compound; space group; case; functional; remark; result; measured
Sc3AgIn2; P4/mmm; -; HSE06 hybrid DFT; -; bulk modulus 76 GPa; -
RhV; Cmcm; -; HSEsol; -; calculated band gap 0.00 eV; -
BaAu2O2; I41/amd; -; DFT (PBEsol); -; electron effective mass 0.31 m_e; -
AgLu2Sc3Se8; R3m; -; HSE06 hybrid DFT; -; calculated smallest direct gap 2.285 eV; -
HIOSr; P63mc; at 1.5 gigapascals; r²SCAN+D4; without LO-TO splitting; highest zone-center phonon 3717 cm-1; -
CN3TaTi3; P-6m2; -; optB86b-vdW; doubtful: it includes the strain energy of another functional's geometry; formation energy -1.37 eV/atom; -
InTe; R-3m; -; rev-vdW-DF2; doubtful: the gap is so narrow that the bands may be crossed or inverted; calculated band gap 0.05 eV; InTe (I4/mcm): band gap 0.22 eV (polycrystal, optical absorption)
pyrite-type SnO2; Pa-3; +0.75% shear strain between [110] and [001]; r2SCAN meta-GGA; -; "energy relative to the unstrained cell 0.237 meV/atom; shear stress 0.917 GPa"; -
Ag2Si; R-3m; on the lattice of Li2Si; WC; -; density of states within about 0.2 eV of the Fermi level 0.235 states/eV per atom; -
BrClHNa; Cm; +1.5% equibiaxial strain in (100); HISS+SOC; -; calculated smallest direct gap 6.264 eV; -
ordered Ge0.1Sn0.9; R3m; -; HSE06 hybrid DFT; -; formation energy 0.03 eV/atom; -
TeO2; C2; at 6 GPa; PET-OMat-S (machine-learned potential); -; "mean lattice thermal conductivity at 300 K 3.296 W/(m K); mean lattice thermal conductivity at 300 K with a single isotope of each element 3.312 W/(m K)"; TeO2 (paratellurite, P41212) at ambient pressure: thermal conductivity 3 W/(m K) (single crystal)
Mo3Nb; P4/mmm; -; r2SCAN meta-GGA; -; "density of states within about 0.4 eV of the Fermi level 0.509 states/eV per atom; highest zone-centre vibration of the computed cell 273.2 cm⁻¹"; -
ordered W0.75Mo0.25S0.75Se1.25; P3m1; +1% equibiaxial strain in (0001); HSE06+D3(BJ); -; calculated smallest direct gap 1.198 eV; -
CdS7Zn6; R3m; -; DFT (PBEsol); -; electron effective mass 0.17 m_e; -
ordered Cd0.25Zn0.5Hg0.25Se0.25Te0.75; Cm; -; r2SCAN meta-GGA; -; formation energy -0.50 eV/atom; -
C3MoSiTa; P3m1; -; PET-OMat-S (machine-learned potential); -; lowest optical phonon at the zone centre (negative if imaginary) 68.58 cm⁻¹; -
ordered Zn0.2Hg0.8S0.2Se0.8; Imm2; -; PET-MAD-S 1.6 (machine-learned potential); -; bulk modulus 51 GPa; -
InNi3Sn2; P6/mmm; -1.5% equibiaxial strain in (0001); r2SCAN meta-GGA; -; "lattice constant a 5.197 Å; lattice constant c 4.266 Å; density 8.791 g/cm³; mean distance to the nearest neighbour 2.602 Å; shortest distance from Sn to its first shell of neighbours 2.608 Å; longest distance from Sn to its first shell of neighbours 2.608 Å"; -
ScGe2; Cmcm; +2% biaxial strain in the (001) plane, other dimensions held; HSE06 hybrid DFT; -; lowest optical phonon at the zone centre (negative if imaginary) 79.46 cm⁻¹; -
AuRb3SSe; R3c; in the K3AuSeS lattice; r2SCAN meta-GGA; without LO-TO splitting; highest zone-center phonon 355 cm-1; -
L12 MnPt3; Pm-3m; -; DFT (PBEsol); -; magnetic moment 1.04 μB/atom; saturation moment per atom 1.01 μB
B-Ta2O5; C2/c; at 3 GPa; r2SCAN meta-GGA; -; volume 11.7 Å³/atom; Ta2O5 (Pmmm) at ambient pressure: volume 12.73 Å³/atom (diffraction)
CaAuPtGe2; I-4m2; -; PET-OMAD-S (machine-learned potential); -; volume 19.2 Å³/atom; -